Computed values

1. BAlPSb (space group Pmm2, no. 25): PBE (remark: doubtful) a-axis lattice constant 3.543 angstrom
2. SnC2O6 (space group C2, no. 5): PBEsol a-axis lattice constant 8.639 angstrom, b-axis lattice constant 4.081 angstrom, cell parameter along the c axis 5.048 angstrom, crystallographic density D_x 4.456 g/cm³, average nearest-neighbour interatomic distance 1.446 angstrom, conventional unit cell angle β 91.22 degrees
3. ScInAl2O6 (space group R3, no. 146): PBEsol a-axis lattice constant 5.105 angstrom, cell parameter along the c axis 13.26 angstrom, crystallographic density D_x 5.155 g/cm³, average nearest-neighbour interatomic distance 1.924 angstrom, shortest center-to-vertex distance in the Sc coordination polyhedron 2.058 angstrom, maximum first-shell Sc–neighbour separation r_max 2.191 angstrom
4. zincblende gallium antimonide, +3% uniaxial strain along [111]: LDA a-axis lattice constant 6.085 angstrom, crystallographic density D_x 5.650 g/cm³, average nearest-neighbour interatomic distance 2.626 angstrom, shortest center-to-vertex distance in the Sb coordination polyhedron 2.626 angstrom, maximum first-shell Sb–neighbour separation r_max 2.662 angstrom, strain averaged over the two transverse directions -0.515 % [lab value: unstrained GaSb (F-43m): a = 6.096 Å (300 K); unstrained GaSb (zincblende, F-43m): density 5610 kg/m³, or 5.61 g/cm³ (298 K)]
5. W2Mo2S7Se (space group P3m1): PBE+D3(BJ) a-axis lattice constant 3.166 angstrom, cell parameter along the c axis 24.34 angstrom, crystallographic density D_x 6.783 g/cm³, average nearest-neighbour interatomic distance 2.415 angstrom
6. K3NaCu4Mo4N8 (space group I-4m2, no. 119), at 6 GPa: PBE (remark: doubtful) a-axis lattice constant 7.179 angstrom, maximum first-shell N–neighbour separation r_max 2.106 angstrom
7. Sn2GeSiO8 (space group Cmmm, no. 65): PBEsol a-axis lattice constant 6.362 angstrom, b-axis lattice constant 6.491 angstrom, cell parameter along the c axis 6.021 angstrom, crystallographic density D_x 6.226 g/cm³, average nearest-neighbour interatomic distance 1.865 angstrom, shortest center-to-vertex distance in the Sn coordination polyhedron 2.025 angstrom
8. Ag6ZnSn (space group Pmm2, no. 25): PBEsol a-axis lattice constant 4.674 angstrom, b-axis lattice constant 5.827 angstrom, cell parameter along the c axis 5.012 angstrom, crystallographic density D_x 10.11 g/cm³, average nearest-neighbour interatomic distance 2.842 angstrom, shortest center-to-vertex distance in the Ag coordination polyhedron 2.813 angstrom
9. MnFePtNi (space group Pmm2, no. 25), +3% biaxial strain in the (010) plane: PBE (remark: doubtful) a-axis lattice constant 2.807 angstrom, b-axis lattice constant 3.455 angstrom, cell parameter along the c axis 5.558 angstrom, crystallographic density D_x 11.23 g/cm³, average nearest-neighbour interatomic distance 2.599 angstrom, shortest center-to-vertex distance in the Ni coordination polyhedron 2.567 angstrom
10. NbVN2 (space group P-6, no. 174), -3% biaxial strain in the (0001) plane: PBEsol a-axis lattice constant 4.761 angstrom, cell parameter along the c axis 5.555 angstrom, crystallographic density D_x 7.852 g/cm³, average nearest-neighbour interatomic distance 2.080 angstrom, shortest center-to-vertex distance in the Nb coordination polyhedron 2.123 angstrom, maximum first-shell Nb–neighbour separation r_max 2.168 angstrom
11. MnP-type chromium phosphide (space group Pnma, no. 62): PBEsol a-axis lattice constant 5.280 angstrom, b-axis lattice constant 3.017 angstrom, cell parameter along the c axis 5.889 angstrom, crystallographic density D_x 5.875 g/cm³, average nearest-neighbour interatomic distance 2.284 angstrom, shortest center-to-vertex distance in the P coordination polyhedron 2.284 angstrom [lab value: a = 5.36, b = 3.11, c = 6.02 Å (on the paper's own axes), density 5.46 g/cm³ (MnP type, powder, direct density measurement)]
12. NaCrP2S7 (space group C2, no. 5), -1.2% biaxial strain in the (001) plane: PBE a-axis lattice constant 8.542 angstrom, b-axis lattice constant 9.638 angstrom, cell parameter along the c axis 6.718 angstrom, crystallographic density D_x 2.227 g/cm³, average nearest-neighbour interatomic distance 2.168 angstrom, shortest center-to-vertex distance in the P coordination polyhedron 2.028 angstrom
13. AuSi2N3 (space group Cmc21), +2.4% biaxial strain in the (100) plane: r2SCAN a-axis lattice constant 9.417 angstrom, b-axis lattice constant 5.714 angstrom, cell parameter along the c axis 5.127 angstrom, crystallographic density D_x 7.106 g/cm³, average nearest-neighbour interatomic distance 1.825 angstrom, shortest center-to-vertex distance in the Si coordination polyhedron 1.754 angstrom
14. RhPt2Pd2Au3 (space group P2/m, no. 10), -3% biaxial strain in the (001) plane: PBE a-axis lattice constant 4.790 angstrom, b-axis lattice constant 2.743 angstrom, cell parameter along the c axis 9.722 angstrom, crystallographic density D_x 17.14 g/cm³, average nearest-neighbour interatomic distance 2.743 angstrom, shortest center-to-vertex distance in the Au coordination polyhedron 2.743 angstrom
15. Li4AgF5 (space group C2/m, no. 12), -1.5% biaxial strain in the (001) plane: PBEsol a-axis lattice constant 9.416 angstrom, b-axis lattice constant 2.791 angstrom, cell parameter along the c axis 8.082 angstrom, crystallographic density D_x 3.992 g/cm³, average nearest-neighbour interatomic distance 1.979 angstrom, shortest center-to-vertex distance in the Li coordination polyhedron 1.903 angstrom
16. SnGe3S2Se2 (space group Pm, no. 6), -2.4% uniaxial strain along [010]: rev-vdW-DF2 a-axis lattice constant 4.442 angstrom, b-axis lattice constant 3.780 angstrom, cell parameter along the c axis 11.02 angstrom, crystallographic density D_x 5.014 g/cm³, average nearest-neighbour interatomic distance 2.501 angstrom, shortest center-to-vertex distance in the Ge coordination polyhedron 2.419 angstrom
17. SiGe (space group Imm2, no. 44), +1% biaxial strain in the (001) plane: PBE a-axis lattice constant 3.992 angstrom, b-axis lattice constant 13.18 angstrom, cell parameter along the c axis 6.814 angstrom, crystallographic density D_x 3.731 g/cm³, average nearest-neighbour interatomic distance 2.418 angstrom, shortest center-to-vertex distance in the Si coordination polyhedron 2.406 angstrom
18. NaLiMn4S8 (space group F-43m): PBEsol a-axis lattice constant 9.900 angstrom, crystallographic density D_x 3.465 g/cm³, average nearest-neighbour interatomic distance 2.336 angstrom, shortest center-to-vertex distance in the Na coordination polyhedron 2.468 angstrom, maximum first-shell Na–neighbour separation r_max 2.468 angstrom
19. Bi2Te3-type indium(III) telluride (space group R-3m, no. 166): r2SCAN+D3(BJ) a-axis lattice constant 4.271 angstrom, cell parameter along the c axis 29.30 angstrom, crystallographic density D_x 6.591 g/cm³, average nearest-neighbour interatomic distance 2.933 angstrom [lab value: a = 4.27, c = 29.65 Å (tetradymite type, high-pressure phase); In2Te3 (fcc, F-43m): density 5.78 g/cm³]
20. Li2CoRhO4 (space group C2/m, no. 12): PBE a-axis lattice constant 9.535 angstrom, b-axis lattice constant 2.944 angstrom, cell parameter along the c axis 5.167 angstrom, crystallographic density D_x 5.575 g/cm³, average nearest-neighbour interatomic distance 1.997 angstrom, conventional unit cell angle β 100.1 degrees
21. Bi3Sb5 (space group R3m, no. 160), -0.75% biaxial strain in the (0001) plane: PBEsol a-axis lattice constant 8.751 angstrom, cell parameter along the c axis 11.44 angstrom, crystallographic density D_x 8.117 g/cm³, average nearest-neighbour interatomic distance 2.953 angstrom, shortest center-to-vertex distance in the Sb coordination polyhedron 2.919 angstrom, maximum first-shell Sb–neighbour separation r_max 3.431 angstrom
22. SnSi7 (space group Pm, no. 6), -0.5% biaxial strain in the (001) plane: PBEsol a-axis lattice constant 6.450 angstrom, b-axis lattice constant 3.897 angstrom, cell parameter along the c axis 6.824 angstrom, crystallographic density D_x 3.053 g/cm³, average nearest-neighbour interatomic distance 2.370 angstrom, shortest center-to-vertex distance in the Si coordination polyhedron 2.310 angstrom
23. Ga2TeS (space group Ima2, no. 46), -1.5% biaxial strain in the (001) plane: PBE a-axis lattice constant 6.248 angstrom, b-axis lattice constant 7.482 angstrom, cell parameter along the c axis 9.029 angstrom, crystallographic density D_x 4.707 g/cm³, average nearest-neighbour interatomic distance 2.596 angstrom, shortest center-to-vertex distance in the S coordination polyhedron 2.331 angstrom
24. RbLaAu4O8 (space group I-4, no. 82), -1.2% biaxial strain in the (001) plane: PBEsol a-axis lattice constant 6.208 angstrom, cell parameter along the c axis 10.27 angstrom, crystallographic density D_x 9.570 g/cm³, average nearest-neighbour interatomic distance 2.087 angstrom, shortest center-to-vertex distance in the Au coordination polyhedron 1.995 angstrom, maximum first-shell Au–neighbour separation r_max 2.009 angstrom